r2SCAN gives Pb$_{3}$CdTe$_{4}$ in No. 74 an energy of formation of -0.47 eV per atom.
PET-MAD-S 1.6 (machine-learned potential) predicts that thallium(I) chloride in No. 225 (+0.75% shear strain between [110] and [001]) has an energy relative to the unstrained cell of 0.018 meV/atom and a shear stress of 0.018 GPa.
GW (G0W0@LDA) gives zirconium titanate in No. 115 a computed smallest direct gap of 3.922 eV. In the lab, ZrTiO4 (alloy, Pbcn) shows a band gap of 3.65 eV (diffuse reflectance at room temperature).
SevenNet-0 (machine-learned potential) gives Hg2AsF in R3m (remark: doubtful: it relaxed to a cell whose proportions differ from the given one's by over 8%; without LO-TO splitting) a top optical phonon of 186 cm⁻¹.
PBE gives CoRh in No. 187 an energy of formation of 0.05 eV per atom.
r2SCAN predicts that a sheet of GaGe$_{2}$SbS$_{5}$ (on the lattice of ScGe2SbS5) has a mean distance to the nearest neighbour of 2.612 Å, a height between the outermost atoms of 12.15 Å and a mean distance from the Ga site to its 6 nearest neighbours of 2.601 Å.
r2SCAN predicts that TaW$_{3}$S$_{8}$ in No. 25 (remark: doubtful: it includes the strain energy of another functional's geometry) has an energy of formation of -0.96 eV per atom.
vdW-DF-cx gives GeBi$_{2}$Sb$_{2}$I$_{2}$ in No. 166 a computed band gap of 0.21 eV.
PBE gives CoAl$_{2}$ in No. 139 an energy of formation of -0.31 eV per atom.
HSE06@PBE gives NaLaZr$_{2}$O$_{6}$ in No. 44 (+1% uniaxial strain along [010]) a computed smallest direct gap of 5.845 eV.
PBE predicts that HfCoNiSi$_{2}$ in No. 119 (+3% uniaxial strain along [001], other dimensions held) has a net moment of 0.14 μB per atom.
PBE0 predicts that SnGe$_{3}$S$_{4}$ in No. 12 has a computed band gap of 0.19 eV. Experimentally, Ge0.75Sn0.25S (Pnma) has a band gap of 1.4 eV (nanostructure, diffuse reflectance).
r2SCAN predicts that CaAuNiP$_{2}$ in No. 119 has a density of states within about 0.2 eV of the Fermi level of 0.263 states/eV per atom.
PBE0@PBE gives Ag$_{2}$MgGeS$_{4}$ in No. 82 a computed band gap of 3.00 eV.
r2SCAN+rVV10 predicts that MoPtS4 in C2/m has a volume of 18.8 Å³ per atom.
SevenNet-0 (machine-learned potential) gives TaNS in No. 14 an energy of formation of -0.88 eV per atom.